We ran DFT-LDA on a 2D sheet of Nb₃WS₄Se₄ (uniaxially strained in-plane by +2%, normal to a shortest lattice vector) and found that its density of states within about 0.2 eV of the Fermi level is 0.625 states/eV per atom, its energy relative to the unstrained cell is 3.602 meV/atom and its uniaxial stress, positive in tension is 2.010 N/m. When K₂LiBiCl₆ (potassium lithium bismuth chloride) (P4/mmm) is calculated with r2SCAN meta-GGA, the hole mass (harmonic mean over directions) is 0.234 m_e. We ran DFT-LDA on VPt₃Se₈ (vanadium platinum selenide) (P2/m) and found that its net magnetic moment is 0.12 μB/atom. When a 2D sheet of ordered GaTe₀.₅Se₀.₅ (uniaxially strained in-plane by +2%, normal to a shortest lattice vector) is calculated with HSE06@PBE, the calculated smallest direct gap is 1.829 eV. We ran DFT (PBEsol) on K2NaAlF6 (Fm-3m) (remark: doubtful) and found that its lowest optical phonon at the zone centre (negative if imaginary) is 46.81 cm⁻¹. We ran r2SCAN meta-GGA on HfNb2N3 (I4/mmm) and found that its density of states within about 0.2 eV of the Fermi level is 0.314 states/eV per atom. When ordered Ge₀.₃₇₅Sn₀.₃₇₅Si₀.₂₅ (Cm) (P = 4.5 GPa) is calculated with DFT (PBE), the lattice constant a is 10.27 Å, the lattice constant b is 4.171 Å, the lattice constant c is 9.994 Å, the density is 4.887 g/cm³, the mean distance to the nearest neighbour is 2.466 Å and the shortest distance from Sn to its first shell of neighbours is 2.542 Å. We ran DFT (PBEsol) on ZrHf2Si2Ge (Cmmm) (at 15 GPa) and found that its density of states within about 0.2 eV of the Fermi level is 0.409 states/eV per atom. We ran rev-vdW-DF2 on CdGeSb₂Se₅ (P3m1) (under biaxial strain of +0.5% in the (0001) plane) (remark: doubtful: the gap is so narrow that the bands may be inverted) and found that its hole mass (harmonic mean over directions) is 0.350 m_e. When antimony tritelluride (C2/m) is calculated with r2SCANh, the calculated smallest direct gap is 0.785 eV. When nickel monosilicide (Fm3̄m) is calculated with MACE-MPA-0 (machine-learned potential), the volume is 13.2 Å³/atom. Experimentally, NiSi (Pnma) has a volume of 12.10 Å³/atom (diffraction). We ran r2SCAN meta-GGA on Na6Cl5Br (Cmmm) and found that its calculated smallest direct gap is 5.595 eV. We ran r2SCAN+rVV10 on β-zirconium nitride iodide (under biaxial strain of -1% in the (0001) plane) and found that its volume is 20.8 Å³/atom. We ran DFT (PBEsol) on MgHfSi₂O₇ (C2) (remark: doubtful) and found that its hole mass (harmonic mean over directions) is 2.671 m_e. When cubic gallium(III) phosphide (under biaxial strain of -2% in the (110) plane) is calculated with PET-OMAD-S (machine-learned potential), the lowest optical phonon at the zone centre (negative if imaginary) is 356.0 cm⁻¹. We ran PET-MAD-S 1.6 (machine-learned potential) on Li4CaB2O6 (Pnnm) (+3% biaxial strain in the (100) plane) and found that its volume is 10.2 Å³/atom.